[MACE-MPA-0 (machine-learned potential)] B19 MoIr in Pmma, -2% biaxial strain in the (001) plane: atomic volume = 14.5 Å3/atom [experiment: unstrained MoIr (Pmma): volume 14.64 Å³/atom (diffraction)]
[r2SCAN+D3(BJ)] Mo2Se3Te in P-6m2: atomic volume = 21.6 Å3/atom
[r²SCAN] ordered BaSrTiSe2.5S1.5 in No. 1: atomic volume = 29.6 Å3/atom
[PET-MAD-S 1.6 (machine-learned potential)] CsLiSnBr4Cl2 in C2: atomic volume = 35.6 Å3/atom
[PBEsol] ordered Sn0.5Si0.5O2 in No. 82: atomic volume = 17.8 Å3/atom
[MACE-MPA-0 (machine-learned potential)] BaPdO3 in No. 221: atomic volume = 14.0 Å3/atom
[PBEsol] Hf2ZrMoN4 in No. 47: atomic volume = 11.1 Å3/atom
[LDA] Tl2Ga2S3Te in P3m1, at 1 GPa: atomic volume = 25.0 Å3/atom
[PET-MAD-S 1.6 (machine-learned potential)] barium carbodiimide in No. 12: atomic volume = 20.6 Å3/atom
[AM05] VCu3 in No. 225: atomic volume = 11.8 Å3/atom
[r2SCAN+rVV10] Cd2Be3S2Te3 in No. 160: atomic volume = 23.5 Å3/atom
[r²SCAN] In4BN2Sb3 in No. 160: atomic volume = 22.8 Å3/atom